{"compound": "Ga3AlAs4", "space_group": "Cm", "experiment": "Ga0.75Al0.25As (alloy, F-43m): band gap = 1.81 eV (film, 300 K, direct, reflectivity)", "method": "HSE06@PBE", "calculated minimum direct band gap [eV]": 1.507}
{"compound": "zinc-blende ZnS", "system": "-3.6% isotropic strain within the (001) plane", "experiment": "unstrained ZnS (zinc blende, F-43m): band gap = 3.68 eV (direct, bulk)", "method": "DFT-HSE06", "calculated minimum direct band gap [eV]": 3.487}
{"compound": "MgSiN2", "space_group": "P3m1", "experiment": "MgSiN2 (Pna21): smallest direct gap = 6.35 eV (film, optical transmittance)", "method": "HSEsol", "calculated minimum direct band gap [eV]": 2.852}
{"compound": "SiCO4", "space_group": "Cmmm", "system": "P = 4 GPa", "method": "rev-vdW-DF2", "calculated minimum direct band gap [eV]": 1.859}
{"compound": "InGaS3", "space_group": "C2/m", "system": "+1% isotropic strain within the (001) plane", "experiment": "unstrained InGaS3 (P61): band gap = 2.73 eV (imaging spectroscopic ellipsometry)", "method": "HSE06@PBE", "calculated minimum direct band gap [eV]": 1.674}
{"compound": "LaBiAl2O6", "space_group": "P-3m1", "method": "HSE06@PBE", "calculated minimum direct band gap [eV]": 3.857}
{"compound": "ordered Hf0.75Zr0.25Se2", "space_group": "C2/m", "method": "HSE06@PBE", "remark": "doubtful: the gap is so narrow that the bands may be crossed or inverted", "calculated minimum direct band gap [eV]": 0.084}
{"compound": "YBi2O4Cl", "space_group": "P4/mmm", "system": "uniaxial strain ∥ [001]: +2.25%, transverse dimensions constant", "method": "HSE06@PBE", "calculated minimum direct band gap [eV]": 2.944}
{"compound": "CdZn2S3", "space_group": "P3m1", "system": "+1.6% isotropic strain within the (0001) plane", "method": "HSE06@PBE", "calculated minimum direct band gap [eV]": 2.522}
{"compound": "SnMgS2", "space_group": "P4mm", "method": "rev-vdW-DF2", "calculated minimum direct band gap [eV]": 1.185}
{"compound": "GeSi2O6", "space_group": "C222", "system": "P = 4 GPa", "method": "DFT-PBEsol", "calculated minimum direct band gap [eV]": 4.791}
{"compound": "Y2Sc4AlN7", "space_group": "R3m", "method": "DFT-PBE", "remark": "doubtful: the gap is so narrow that the bands may be crossed or inverted", "calculated minimum direct band gap [eV]": 0.896}